Calculated properties

## Rb3SbSe4 (I-43m)
r2SCAN meta-GGA results
ΔE_f: -1.03 eV atom⁻¹

## tetragonal ZnSiN₂ (I4̄2d)
DFT (PBEsol) results
ΔE_f: -0.90 eV atom⁻¹

## cubic nickel silver nitride Ni₃AgN (Pm3̄m), ε_biax = -1.5% in the (001) plane
DFT (PBEsol) results
volume: 10.5 Å3/atom

## cubic lutetium aluminum nitride Lu₃AlN (Pm3̄m)
r2SCAN meta-GGA results
density of states N(E) averaged over approximately E_F ± 0.2 eV: 0.373 states/eV per atom
G_VRH: 82.30 GPa
Hill Young's modulus E_H: 196.6 GPa
single-crystal elastic constant C11: 228.0 GPa
single-crystal elastic constant C12: 47.05 GPa
single-crystal elastic constant C44: 77.26 GPa

## tetragonal CsRbGeCl₄ (I4mm)
HSE06 hybrid DFT results
volume: 33.6 Å3/atom

## hexagonal zinc aluminum boride ZnAl₂B₆ (P6/mmm), fixed MgAl₂B₆ cell
r2SCAN meta-GGA results
phonon contribution to the basal-plane electrical resistivity at 300 K: 5.105 μΩ cm
phonon resistivity ρ_ph parallel to c at T = 300 K: 2.808 μΩ cm
total EPC strength λ: 0.316
electronic mean free path at T = 300 K: 35.31 nm

## B4 ZnO, uniaxial strain ε = +1% along [11̄00]
r²SCAN+D3(BJ) results
E_strain: 0.425 meV atom⁻¹
uniaxial stress σ (positive in tension): 1.174 GPa

## Li2SiSeS2 (Cc)
DFT-LDA results
remark: doubtful
electron effective mass: 0.47 mₑ

## trigonal ordered K₀.₅Na₀.₅CuTe (P3̄m1)
DFT (PBEsol) results
remark: doubtful
static dielectric constant ε_0: 12.4

## tetragonal barium rhodium gallium arsenide BaRh₂GaAs (I4mm), ε_biax = +1% in the (100) plane
SevenNet-0 (machine-learned potential) results
lowest Γ-point phonon frequency excluding acoustic modes (imaginary reported as negative): 56.47 cm^-1

## orthorhombic Ti₃TaNb₂W₃Al₃ (Imm2)
r2SCAN meta-GGA results
longest Ta bond length in the first coordination shell: 2.774 angstrom

## tetragonal sodium calcium phosphide NaCaP (P4/nmm)
DFT (PBEsol) results
lowest Γ-point phonon frequency excluding acoustic modes (imaginary reported as negative): -55.77 cm^-1
average high-frequency dielectric constant: 6.382
n_∞ (orientational average): 2.526

## rhombohedral ordered Mg₀.₄Cd₀.₆Te (R3m), (101̄0) in-plane biaxial strain of -3%, no out-of-plane cell relaxation
PET-OMat-S+D3(BJ) (machine-learned potential) results
E_strain: 17.51 meV atom⁻¹
average in-plane stress (tensile positive): -2.921 GPa

## tetragonal CdSiP₂ (I4̄2d)
PBEsol+D3 results
computed bandgap energy: 1.19 eV
lab value: band gap = 2.2 eV (chalcopyrite, 0 K)

## rhombohedral rhodium platinum oxide RhPtO₂ (R3̄m)
r2SCAN meta-GGA results
remark: doubtful: two programs disagree under PBEsol
unit-cell parameter c: 18.27 angstrom

## MgAl2O4 (Cmcm), +1% uniaxial strain along [001], other dimensions held
r2SCAN meta-GGA results
static dielectric constant ε_0: 14.4
lab value: unstrained MgAl2O4 (Fd-3m): static permittivity = 7.9 (polycrystal, 96.6% dense, 295 K, Hakki-Coleman microwave resonator)

## tetragonal CoPd₃ intermetallic (P4/mmm)
SOGGA results
remark: without LO-TO splitting
highest optical phonon frequency at Γ: 258 cm^-1

## tetragonal AgPt intermetallic (P4/mmm), 3/3 SL
r2SCAN meta-GGA results
phonon contribution to the basal-plane electrical resistivity at 300 K: 14.46 μΩ cm
phonon resistivity ρ_ph parallel to c at T = 300 K: 26.70 μΩ cm
total EPC strength λ: 0.609
electronic mean free path at T = 300 K: 7.587 nm

## tetragonal Ga₂NAs (P4̄m2), [110], [001] shear strain component = +4.5%
DFT (PBEsol) results
remark: without LO-TO splitting
highest optical phonon frequency at Γ: 510 cm^-1

## cubic NbAgCo₄ intermetallic (F4̄3m)
DFT (PBEsol) results
remark: doubtful
total magnetic moment per atom: 0.47 μB/atom

## hexagonal Sc₃CuGa₅ intermetallic (P6̄2m)
DFT (PBEsol) results
intrinsic resistivity at 300 K: 41.8 μΩ cm

## SrPdIrGe2 (I-4m2)
HSEsol+SOC results
density of states N(E) averaged over approximately E_F ± 0.2 eV: 0.434 states/eV per atom

## CuInO2 (Pna21)
DFT (PBEsol) results
computed minimum direct band gap: 0.243 eV

## cubic yttrium scandium nitride Y₂Sc₆N (Fm3̄m)
SevenNet-0 (machine-learned potential) results
bulk elastic modulus: 57 GPa

## monoclinic LiScPt intermetallic (P2₁/m)
HSE06 hybrid DFT results
computed bandgap energy: 0.00 eV

## Mg3Pt6CoNi2 (C2/m)
MACE-MPA-0 (machine-learned potential) results
remark: without LO-TO splitting
highest optical phonon frequency at Γ: 335 cm^-1

## 2H-MoTe2 (P63/mmc), -2% biaxial strain in the (0001) plane
PBEsol on HSE06 bands+SOC results
remark: doubtful
spherically averaged electron mobility μ_n (300 K): 189.4 cm²/(V s)
electron mobility at 300 K averaged over directions in the strained plane: 183.0 cm²/(V s)
electron mobility μ_e normal to the strain plane at 300 K: 202.2 cm²/(V s)

## orthorhombic Hf₂TiCN₂ (Imm2)
WC results
density of states N(E) averaged over approximately E_F ± 0.2 eV: 0.314 states/eV per atom

## VPtGe (P21/m)
r2SCAN meta-GGA results
remark: without LO-TO splitting
highest optical phonon frequency at Γ: 316 cm^-1

## stishovite (SiO₂) (P4₂/mnm)
r2SCAN meta-GGA results
computed bandgap energy: 6.48 eV
lab value: optical gap = 8.75 eV (single crystal, 290 K, optical absorption threshold)

## Mg6Tl2N (Fm-3m)
HSE06 hybrid DFT results
remark: without LO-TO splitting
highest optical phonon frequency at Γ: 431 cm^-1

## Ca4AsSeSCl (I-4m2), -0.5% uniaxial strain along [100]
DFT (PBEsol) results
E_strain: 0.218 meV atom⁻¹
uniaxial stress σ (positive in tension): -0.580 GPa